We ran HSE06 on TaVCN (P-3m1, No. 164) and found that its volume per atom is 10 Å³ per atom.

We ran PBEsol on InSb (+4.5% biaxial strain parallel to (111)) and found that its volume per atom is 37 Å³ per atom. In the lab, unstrained InSb (F-43m) shows a volume of 33.85 Å³/atom (diffraction).

When ordered InSb$_{0.5}$As$_{0.5}$ (P4/mmm, No. 123) is calculated with PBEsol, the volume per atom is 25 Å³ per atom.

We ran r2SCAN on Sr2CaTe3 (P-3m1) and found that its volume per atom is 36 Å³ per atom.

We ran PBEsol on Y3PtNi2 (P4/mmm) and found that its volume per atom is 19 Å³ per atom.

When HgTe (C222, No. 21) is calculated with PBEsol, the volume per atom is 31 Å³ per atom. In the lab, HgTe (F-43m) shows a volume of 33.70 Å³/atom (diffraction).

When phi-AgIn2 (I4/mcm) (at 0.5 GPa) is calculated with PET-MAD-S 1.6 (machine-learned potential), the volume per atom is 22 Å³ per atom. In the lab, AgIn2 (I4/mcm) at ambient pressure shows a volume of 22.17 Å³/atom (diffraction).

When HfAu$_{2}$Ga (P4/mmm, No. 123) is calculated with r2SCAN, the volume per atom is 18 Å³ per atom.

When CsKLiInCl$_{6}$ (P3m1, No. 156) is calculated with r2SCAN, the volume per atom is 28 Å³ per atom.

When MgTeO4 (I-4) is calculated with MS0, the volume per atom is 22 Å³ per atom.

When AlVO$_{4}$ (C2/m, No. 12) is calculated with r2SCAN0, the volume per atom is 11 Å³ per atom.

When Ti$_{3}$WPd$_{2}$ (Cmmm, No. 65) (external pressure of 1.5 GPa) is calculated with r2SCAN, the volume per atom is 15 Å³ per atom.

When Ir$_{6}$Pb$_{5}$Ge (R32, No. 155) is calculated with SevenNet-0 (machine-learned potential), the volume per atom is 21 Å³ per atom.

We ran PET-MAD-S 1.6 (machine-learned potential) on wurtzite GaN (P63mc) (+2% biaxial strain in the (11-20) plane) and found that its volume per atom is 12 Å³ per atom. In the lab, unstrained GaN (P63mc) shows a volume of 11.52 Å³/atom (diffraction).

When ordered InP$_{0.4}$As$_{0.4}$Sb$_{0.2}$ (Cm, No. 8) is calculated with r2SCAN+D3(BJ)-ATM, the volume per atom is 28 Å³ per atom.

We ran HSE06 on ordered Ba$_{0.5}$Ca$_{0.5}$O (P6$_{3}$/mmc, No. 194) and found that its volume per atom is 17 Å³ per atom.

We ran HSEsol on YScZn$_{2}$ (P4/mmm, No. 123) and found that its volume per atom is 20 Å³ per atom.

We ran PET-OMAD-S (machine-learned potential) on IrBiS (Pca2$_{1}$, No. 29) and found that its volume per atom is 19 Å³ per atom.

When ordered Zn$_{0.75}$Hg$_{0.25}$Se$_{0.5}$S$_{0.25}$Te$_{0.25}$ (Pm, No. 6) is calculated with Stillinger-Weber (force field), the volume per atom is 25 Å³ per atom.

We ran r2SCAN on Pb$_{2}$ZnS$_{3}$ (C2/m, No. 12) and found that its volume per atom is 24 Å³ per atom.

We ran r2SCAN on HfNbTa$_{2}$Ge$_{2}$ (Cmcm, No. 63) (external pressure of 5 GPa) and found that its volume per atom is 17 Å³ per atom.

We ran r2SCAN on Sb2Te5 (Fdd2) and found that its volume per atom is 45 Å³ per atom.

We ran LDA on ZnPbSn$_{2}$P$_{3}$Sb (P1, No. 1) and found that its volume per atom is 26 Å³ per atom.

When Mg$_{2}$Al$_{2}$S$_{3}$Te$_{2}$ (P-3m1, No. 164) (external pressure of 3 GPa) is calculated with r2SCAN+D3(BJ), the volume per atom is 22 Å³ per atom.

When Cs$_{2}$Pt$_{3}$Se$_{4}$ (Fmmm, No. 69) is calculated with PBEsol, the volume per atom is 29 Å³ per atom.

We ran LDA on Sc$_{2}$InN$_{3}$ (Immm, No. 71) (external pressure of 15 GPa) and found that its volume per atom is 11 Å³ per atom.

When Cd$_{3}$BeSeTe$_{3}$ (Pmm2, No. 25) is calculated with HSE06, the volume per atom is 30 Å³ per atom.

We ran PBEsol on ordered Rb$_{0.5}$Na$_{0.5}$Mg$_{0.5}$Zn$_{0.5}$As (Pmm2, No. 25) and found that its volume per atom is 25 Å³ per atom.

When TiTaCu (P4/nmm, No. 129) (external pressure of 6 GPa) is calculated with HISS, the volume per atom is 15 Å³ per atom.

When 2H-Si$_{0.5}$Ge$_{0.5}$ (external pressure of 1.5 GPa) is calculated with r2SCAN, the volume per atom is 21 Å³ per atom.

When Cs$_{2}$AgBiBr$_{6}$ (Fm-3m, No. 225) is calculated with LAK, the volume per atom is 38 Å³ per atom.

When gamma-MoC (P-6m2, No. 187) is calculated with PET-OMAD-S (machine-learned potential), the volume per atom is 10 Å³ per atom.